Mo2SSe2Te (No. 156), +1.5% biaxial strain parallel to (0001)
functional: PBE0@PBE
theoretical minimum vertical band gap: 1.805 eV

N2WZr (No. 123), external pressure of 1.5 GPa
functional: DFT-PBEsol
density of states N(E) averaged over approximately EF ± 0.2 eV: 0.500 states/eV per atom
Fermi velocity averaged over the Fermi surface: 6.290 10⁵ m/s

NiO6Si2Sr (No. 15)
functional: DFT-PBEsol
largest on-site spin moment: 1.650 μB

FeAsS (iron arsenic sulfide) (No. 14)
functional: DFT-PBEsol
lattice constant a: 5.672 Å
lattice parameter b: 5.605 Å
unit-cell edge length c: 5.696 Å
density: 6.449 g cm⁻³
nearest-neighbor distance averaged over all atoms: 2.231 Å
conventional unit-cell parameter β: 112.2 degrees
measured: a = 5.761, b = 5.684, c = 5.767 Å (single crystal, 298 K, single-crystal X-ray diffraction, on the paper's own axes), density 6.1 g/cm³ (arsenopyrite, specific gravity)

AuAgIn6 (R-3m)
functional: DFT-PBE
density: 7.896 g cm⁻³
nearest-neighbor distance averaged over all atoms: 2.969 Å
lattice constant a: 4.681 Å
unit-cell edge length c: 33.04 Å
mean bond length between the In site and its 6 nearest neighbours: 3.093 Å

Bi2Pt2SrZr (No. 160), +1.5% biaxial strain parallel to (0001)
functional: DFT-PBEsol
density of states N(E) averaged over approximately EF ± 0.2 eV: 0.111 states/eV per atom
strain energy: 4.936 meV atom⁻¹
average in-plane stress (σxx + σyy)/2 (tensile > 0): 2.143 GPa

Fe2CoMn (Cmcm)
functional: PET-OMat-S (machine-learned potential)
lowest zone-center optical phonon frequency (negative if imaginary): 145.5 cm^-1

BaO6SrZr2 (No. 25), -1.5% biaxial strain parallel to (001)
functional: MACE-MPA-0 (machine-learned potential)
cell volume per atom: 14.9 Å^3/atom

INbP (No. 156)
functional: PBE+D3(BJ)
formation energy: -0.37 eV atom⁻¹

Bi2FeO6Y (No. 146)
functional: PET-OMat-S (machine-learned potential)
elastic modulus C44: 35.16 GPa
Voigt-Reuss-Hill Poisson ratio ν_VRH: 0.334
speed of sound (longitudinal, polycrystalline): 4.259 km/s
vt (polycrystal): 2.128 km/s
Debye temperature from elastic wave velocities: 291.6 K

altaite (lead telluride), +0.8% biaxial strain parallel to (111)
functional: GFN1-xTB (tight binding)
cell volume per atom: 30.3 Å^3/atom
measured: unstrained PbTe (Fm-3m): volume 33.90 Å³/atom (diffraction)

Hf2O9PbSr3 (No. 164)
functional: revPBE
cell volume per atom: 15.1 Å^3/atom

Bi2HfO6Pb (No. 148), external pressure of 3 GPa
functional: r²SCAN+SOC
remark: doubtful
hole conductivity effective mass (directional harmonic mean): 1.614 m_e

Ge2SnTe3 (No. 139)
functional: SevenNet-0 (machine-learned potential)
cell volume per atom: 29.0 Å^3/atom

BN (Fmm2), -2.4% biaxial strain in the (010) plane
functional: DFT (LDA)
lowest zone-center optical phonon frequency (negative if imaginary): 705.5 cm^-1

Na3As (sodium arsenide) (No. 194)
functional: SevenNet-l3i5 (machine-learned potential)
lowest zone-center optical phonon frequency (negative if imaginary): 58.12 cm^-1

TaW3C2N2 (Pmm2)
functional: DFT-PBEsol
formation energy: -0.58 eV atom⁻¹

MoNb3Ru5Ti (No. 6), uniaxially strained by +1% along [100]
functional: DFT-PBE
lattice constant a: 6.974 Å
lattice parameter b: 3.035 Å
unit-cell edge length c: 7.389 Å
density: 9.904 g cm⁻³
nearest-neighbor distance averaged over all atoms: 2.634 Å
shortest Mo–X distance (X in the first shell): 2.561 Å

Co2NiRh (No. 123)
functional: DFT-PBEsol
density: 10.22 g cm⁻³
nearest-neighbor distance averaged over all atoms: 2.477 Å
lattice constant a: 2.539 Å
unit-cell edge length c: 7.039 Å
mean bond length between the Rh site and its 12 nearest neighbours: 2.562 Å

Al3O6Sc (No. 146)
functional: DFT-PBE
electron band mass: 2.61 m_e

face-centered cubic gold
functional: PET-OMat-S (machine-learned potential)
B0: 131 GPa
measured: bulk modulus 173.2 GPa (300 K)

Gd2O3 (gadolinium oxide) (No. 164), in the unit cell of La2O3
functional: DFT-PBE
magnetic moment per atom: 2.80 μB per atom

HgCd3S2Se2 (P3m1), on the lattice of HgZn3S2Se2
functional: hybrid DFT (HSE06)
theoretical Eg: 1.54 eV

MnGa2O4 (Fd-3m)
functional: DFT (r2SCAN)
largest on-site spin moment: 4.466 μB
measured: ordered moment 3.6 μB (spinel, for Mn, Mn2+ on tetrahedral A sites, neutron diffraction)

RuAl (ruthenium aluminide) (No. 187)
functional: DFT-PBE
remark: without LO-TO splitting
highest-frequency Γ mode without LO–TO splitting: 377 cm^-1

MgSe2Zn (No. 160), external pressure of 4.5 GPa
functional: DFT-PBEsol
hole conductivity effective mass (directional harmonic mean): 0.312 m_e

AlCu2O4Sc (No. 10)
functional: DFT-PBEsol
remark: without LO-TO splitting
highest-frequency Γ mode without LO–TO splitting: 719 cm^-1

Al3GaO8Zn2 (No. 8)
functional: SevenNet-0 (machine-learned potential)
remark: without LO-TO splitting
highest-frequency Γ mode without LO–TO splitting: 787 cm^-1

CGePb2 (No. 115)
functional: DFT-PBEsol
density of states N(E) averaged over approximately EF ± 0.2 eV: 0.316 states/eV per atom

CuAl5 (P-3m1)
functional: MACE-MPA-0 (machine-learned potential)
remark: without LO-TO splitting
highest-frequency Γ mode without LO–TO splitting: 267 cm^-1

Pt2Si (P63/mmc)
functional: DFT-PBE
density of states N(E) averaged over approximately EF ± 0.2 eV: 0.410 states/eV per atom

AlAs2B (No. 8)
functional: DFT-PBEsol
cell volume per atom: 17.8 Å^3/atom